First-principles data

PBE+D3(BJ) predicts that Ga2AlN2As [#119] has a ΔH_f of -0.52 eV atom⁻¹.
MACE-MPA-0 (machine-learned potential) predicts that Hf2ZrPb3O9 [#164] has a ΔH_f of -2.65 eV atom⁻¹.
PBEsol gives Ni3Fe5 [#65] (remark: doubtful: it includes the strain energy of another functional's geometry) a ΔH_f of 0.02 eV atom⁻¹.
PBE gives NbTiO4 [#109] a ΔH_f of -2.81 eV atom⁻¹.
PET-OMAD-S (machine-learned potential) predicts that SbGaS2Te [#44] has a ΔH_f of -0.17 eV atom⁻¹.
PBE predicts that Ga3NiY [#65] (remark: doubtful: it includes the strain energy of another functional's geometry) has a ΔH_f of -0.49 eV atom⁻¹.
LDA gives AgMo [#166] (remark: doubtful: it includes the strain energy of another functional's geometry) a ΔH_f of 0.47 eV atom⁻¹.
PBEsol gives CoRhRuNb [#47] a ΔH_f of -0.27 eV atom⁻¹.
MACE-MPA-0+D3(BJ) (machine-learned potential) gives CsLuS2O8 [C2/m] a ΔH_f of -2.38 eV atom⁻¹.
PBE predicts that VNb2TaC3 [#160] has a ΔH_f of -0.59 eV atom⁻¹.
PW91 predicts that In2GaAlO6 [P-6m2] has a ΔH_f of -2.00 eV atom⁻¹.
PBE+D3(BJ) gives CuSnTeSe [R3m] (remark: doubtful: it includes the strain energy of another functional's geometry) a ΔH_f of -0.18 eV atom⁻¹.
PET-OMat-S (machine-learned potential) predicts that Hg8S3Se3Te2 [#156] has a ΔH_f of -0.14 eV atom⁻¹.
LDA predicts that Sn3MoSe4Te4 [P3m1] (remark: doubtful: it includes the strain energy of another functional's geometry) has a ΔH_f of -0.08 eV atom⁻¹.
PET-OMat-S (machine-learned potential) gives GaBAsSb [#160] (remark: doubtful: it includes the strain energy of another functional's geometry) a ΔH_f of 0.23 eV atom⁻¹.
MACE-MPA-0 (machine-learned potential) predicts that ZrHfBa3O7 [#107] has a ΔH_f of -3.33 eV atom⁻¹.
PBEsol predicts that VTiHf2N4 [#10] (remark: doubtful: it includes the strain energy of another functional's geometry) has a ΔH_f of -1.72 eV atom⁻¹.
PBE gives MgZn4O5 [I-4m2] (remark: doubtful: it includes the strain energy of another functional's geometry) a ΔH_f of -1.61 eV atom⁻¹.
PET-OMat-S (machine-learned potential) predicts that CoNiRu2 [#166] has a ΔH_f of 0.18 eV atom⁻¹.
PBE predicts that Mg2Ca2Li2O5 [#164] has a ΔH_f of -2.52 eV atom⁻¹.
PBE predicts that baddeleyite-type HfO2 (remark: doubtful: it includes the strain energy of another functional's geometry) has a ΔH_f of -3.62 eV atom⁻¹. Experiment gives it a formation enthalpy of -1145 kJ/mol (298 K, Barin thermochemical tables).
PBE predicts that Nb2LiNaS6 [#155] has a ΔH_f of -0.89 eV atom⁻¹.
PBE gives In4SbBi3 [Pmma] (Pmma order with 25% unlike pairs) a ΔH_f of 0.00 eV atom⁻¹.
LAK gives FeB-type TiSi [Pnma] (remark: doubtful: it includes the strain energy of another functional's geometry) a ΔH_f of -0.72 eV atom⁻¹. Measurements on it find a formation enthalpy of -39.2 kcal/mol, or -0.85 eV/atom (298 K).
revTPSS gives Zr3HfS8 [#115] (remark: doubtful: it includes the strain energy of another functional's geometry) a ΔH_f of -1.36 eV atom⁻¹.
PBEsol predicts that NbFePb2O6 [#38] (remark: doubtful: it includes the strain energy of another functional's geometry) has a ΔH_f of -1.73 eV atom⁻¹.
PBE+U gives RbGaMnO4 [Imm2] a ΔH_f of -1.89 eV atom⁻¹.
PBE predicts that W3Ta [#65] (remark: doubtful: it includes the strain energy of another functional's geometry) has a ΔH_f of -0.04 eV atom⁻¹.
LDA predicts that MoW2TaSi8 [#10] (remark: doubtful: it includes the strain energy of another functional's geometry) has a ΔH_f of -0.47 eV atom⁻¹.
PET-OMAD-S+D3(BJ) (machine-learned potential) predicts that AlB7N8 [#8] has a ΔH_f of -1.19 eV atom⁻¹.
PET-MAD-S 1.6 (machine-learned potential) predicts that AuInSb2 [#156] has a ΔH_f of 0.03 eV atom⁻¹.
PBEsol predicts that InAu4Sb [#146] has a ΔH_f of -0.04 eV atom⁻¹.